## La3NbO7 (Cmcm), -1.2% uniaxial strain along [100]
LDA results
average volume per atom: 14 Å³/atom
observed: unstrained La3NbO7 (Cmcm): volume 15.01 Å³/atom (diffraction)

## copper, at 3 GPa
PBE results
electronic density of states near the Fermi level (within about 0.2 eV): 0.294 states/eV per atom
Fermi velocity averaged over the Fermi surface: 10.96 10⁵ m/s
unscreened plasma energy averaged over polarisation directions: 9.161 eV
direction-averaged resistivity scaling figure of merit (ρ$_{0λ}$): 6.460 10⁻¹⁶ Ω m²
observed: Cu (Fm-3m) at ambient pressure: plasma energy 8.8 eV (Drude fit to optical data)

## B3BiAsSb (P3m1)
HSE06@PBE results
computed E$_g$^dir: 1.124 eV

## TiZrBa$_2$O$_6$ (P4mm, tetragonal)
LDA results
lattice constant a: 5.683 Å
unit-cell parameter c: 4.123 Å
calculated density: 6.356 g/cc
nearest-neighbor distance averaged over all atoms: 2.114 Å
distance from titanium to the closest atom in its first coordination shell: 1.803 Å
longest Ti–X distance (X = first-shell neighbor): 1.952 Å

## Al$_2$Ga$_2$SbAs$_3$ (Cm, monoclinic)
PET-OMat-S (machine-learned potential) results
lowest optical phonon frequency at Γ (imaginary shown as negative): 53.94 cm^-1

## WMo3Se8 (Imm2)
PBE+D3(BJ) results
computed band gap E$_g$: 0.8 eV

## CoRuMo$_2$ (P3m1, trigonal)
PBEsol results
magnetic moment: 0.2 Bohr magnetons per atom

## PbSrSn2Se6 (Imm2)
LAK results
computed E$_g$^dir: 0.483 eV

## HfGeSi$_2$O$_8$ (Pm, monoclinic)
PBE results
computed band gap E$_g$: 2.0 eV

## SnAuLi$_2$ (F$\bar{4}$3m, cubic)
PBEsol results
lattice constant a: 6.451 Å
calculated density: 8.153 g/cc
nearest-neighbor distance averaged over all atoms: 2.793 Å
observed: a = 6.438 Å (diffraction)

## Hf2IrAgSn2 (R3m), +0.8% uniaxial strain along [1-100]
SCAN results
remark: doubtful
effective mass of electrons: 0.45 m_e

## Al$_3$Ni$_9$C (P4/mmm, tetragonal), at 3 GPa
PBEsol results
computed band gap E$_g$: 0.0 eV

## NiTi$_2$Si$_6$ (Immm, orthorhombic)
PBE results
electronic density of states near the Fermi level (within about 0.2 eV): 0.590 states/eV per atom

## SnMg$_4$SiO$_8$ (C2/m, monoclinic)
PBE results
average volume per atom: 11 Å³/atom

## Sc$_3$BAl$_2$N$_6$ (Amm2, orthorhombic)
PET-MAD-S 1.6 (machine-learned potential) results
lowest optical phonon frequency at Γ (imaginary shown as negative): -657.3 cm^-1

## Mn2PtPd (Pmmm)
optB86b-vdW results
remark: doubtful: it includes the strain energy of another functional's geometry
heat of formation: -0.3 eV per atom